DFT results

HSE06 gives CoVGe in P6_3/mmc a lowest q = 0 optical phonon frequency ν_opt (minus sign if imaginary) of 70.62 cm-1.
r²SCAN gives NbTaSi2C4 in P3m1 (-3% biaxial strain parallel to (10-10)) a lowest q = 0 optical phonon frequency ν_opt (minus sign if imaginary) of 64.84 cm-1.
SOGGA gives Ga3In2P4Sb in R3m (-1.6% biaxial strain parallel to (0001)) a lowest q = 0 optical phonon frequency ν_opt (minus sign if imaginary) of 35.35 cm-1.
PET-MAD-S 1.6+D3(BJ) (machine-learned potential) gives PtSnS2Se2 in C2/m (under uniaxial strain of +1.6% in the [001] direction, other dimensions fixed) a lowest q = 0 optical phonon frequency ν_opt (minus sign if imaginary) of 87.54 cm-1.
HSE06 predicts that SnSiC in P-3m1 (+3% uniaxial strain along [1-100]) has a lowest q = 0 optical phonon frequency ν_opt (minus sign if imaginary) of 76.37 cm-1.
r²SCAN predicts that Cu2CdSiSeTe3 in Cm (-3% uniaxial strain along [100], other dimensions held) has a lowest q = 0 optical phonon frequency ν_opt (minus sign if imaginary) of 42.08 cm-1.
PET-OMAD-S (machine-learned potential) gives In2S3 in R-3c (+4.5% shear strain between [0001] and [1-100]) a lowest q = 0 optical phonon frequency ν_opt (minus sign if imaginary) of 59.19 cm-1.
PBEsol predicts that NiIrMnTa in Pmmm has a lowest q = 0 optical phonon frequency ν_opt (minus sign if imaginary) of 136.2 cm-1.
PET-OMat-S (machine-learned potential) gives GaInAlBAs4 in Pm a lowest q = 0 optical phonon frequency ν_opt (minus sign if imaginary) of 56.48 cm-1.
r²SCAN gives PdSrF6 in Fm-3m (under biaxial strain of +3% in the (001) plane, other dimensions fixed) a lowest q = 0 optical phonon frequency ν_opt (minus sign if imaginary) of 32.79 cm-1, an average high-frequency dielectric constant of 2.111, a mean long-wavelength refractive index of 1.453 and a ne − no of 0.003.
PBEsol gives Y3LuB4 in Cm (+1.6% biaxial strain in the (001) plane) a lowest q = 0 optical phonon frequency ν_opt (minus sign if imaginary) of 116.0 cm-1.
HSE06 predicts that KB3S5 in P1 (under uniaxial strain of +2.4% in the [010] direction, other dimensions fixed) has a lowest q = 0 optical phonon frequency ν_opt (minus sign if imaginary) of 59.10 cm-1.
PET-OMAD-S (machine-learned potential) predicts that V2C (divanadium carbide) in R-3m (in the Mo2C lattice) has a lowest q = 0 optical phonon frequency ν_opt (minus sign if imaginary) of 250.8 cm-1.
r²SCAN predicts that Cu2O3 (copper(III) oxide) in Fdd2 has a lowest q = 0 optical phonon frequency ν_opt (minus sign if imaginary) of 155.2 cm-1, a mean phonon thermal conductivity κph at a temperature of 300 K of 27.95 W/(m·K) and a Tr(κL)/3 at 300 K with zero isotopic mass variance of 28.71 W/(m·K).
r²SCAN predicts that Al3CoTi2 in R-3m (at 4 gigapascals) has a lowest q = 0 optical phonon frequency ν_opt (minus sign if imaginary) of 122.2 cm-1.
HSE06 gives PdSb2 (palladium diantimonide) in Fm-3m a lowest q = 0 optical phonon frequency ν_opt (minus sign if imaginary) of 101.0 cm-1.
PBEsol gives TiHfGe2O8 in Cm a lowest q = 0 optical phonon frequency ν_opt (minus sign if imaginary) of 97.17 cm-1.
PET-OMat-S (machine-learned potential) gives Sn2Pb3CdS6 in Pm (at 3 gigapascals) a lowest q = 0 optical phonon frequency ν_opt (minus sign if imaginary) of 33.13 cm-1.
PET-MAD-S 1.6 (machine-learned potential) gives SnPb4Se5 in C2/m a lowest q = 0 optical phonon frequency ν_opt (minus sign if imaginary) of 29.02 cm-1.
SOGGA predicts that Al3Ni2Mn in P4/mmm has a lowest q = 0 optical phonon frequency ν_opt (minus sign if imaginary) of 150.2 cm-1.
r²SCAN gives NiRh4 in I4/m (at 2.5 gigapascals) a lowest q = 0 optical phonon frequency ν_opt (minus sign if imaginary) of 158.9 cm-1.
r²SCAN predicts that MnZrBa2O6 in Fm-3m (remark: not the ground state) has a lowest q = 0 optical phonon frequency ν_opt (minus sign if imaginary) of 130.8 cm-1.
PET-MAD-S 1.6 (machine-learned potential) gives ZnO (zinc oxide) in P6_3mc (+1% biaxial strain parallel to (11-20)) a lowest q = 0 optical phonon frequency ν_opt (minus sign if imaginary) of 29.89 cm-1.
PBEsol gives VZr3P4 in P3m1 a lowest q = 0 optical phonon frequency ν_opt (minus sign if imaginary) of 116.5 cm-1.
PBEsol gives ZnAu2Sn in Pm a lowest q = 0 optical phonon frequency ν_opt (minus sign if imaginary) of 39.51 cm-1.
PET-OMAD-S (machine-learned potential) gives In2ScN3 in Imm2 a lowest q = 0 optical phonon frequency ν_opt (minus sign if imaginary) of 102.1 cm-1.
r²SCAN predicts that GaIn5S8 in I-4 (under uniaxial strain of +2% in the [110] direction, other dimensions fixed) has a lowest q = 0 optical phonon frequency ν_opt (minus sign if imaginary) of 29.57 cm-1.
PET-OMAD-S (machine-learned potential) predicts that Bi3Pb2Zn2As in C2 has a lowest q = 0 optical phonon frequency ν_opt (minus sign if imaginary) of 26.00 cm-1.
PBEsol gives In2Rh in I4/mcm a lowest q = 0 optical phonon frequency ν_opt (minus sign if imaginary) of 71.36 cm-1, a phonon resistivity ρph perpendicular to c at T = 300 K of 10.81 μΩ·cm, a phonon contribution to the c-axis resistivity at 300 K of 22.76 μΩ·cm, an e-ph coupling constant of 0.572 and an average distance an electron travels between collisions at 300 K of 8.513 nm.
HSE06 predicts that V2O in P-3m1 has a lowest q = 0 optical phonon frequency ν_opt (minus sign if imaginary) of 51.02 cm-1.
r²SCAN predicts that V2B3 in Cmcm (+2% biaxial strain parallel to (001)) has a lowest q = 0 optical phonon frequency ν_opt (minus sign if imaginary) of 178.9 cm-1.
r²SCAN+D3(BJ) predicts that BN in F-43m (+2% uniaxial strain along [001]) has a lowest q = 0 optical phonon frequency ν_opt (minus sign if imaginary) of 1024 cm-1, an average high-frequency dielectric constant of 4.463, a mean long-wavelength refractive index of 2.113 and a ne − no of 0.025. Measurements on unstrained BN (cubic (zincblende), F-43m) find a refractive index of 2.117 (at 589 nm, 300 K). Measurements on unstrained BN (cubic, F-43m) find an electronic permittivity of 4.5 (300 K). Measurements on unstrained BN (hexagonal layered (hBN), P63/mmc) find a size of the birefringence of 0.9 (single crystal, at 250 nm, optically negative, imaging spectroscopic ellipsometry).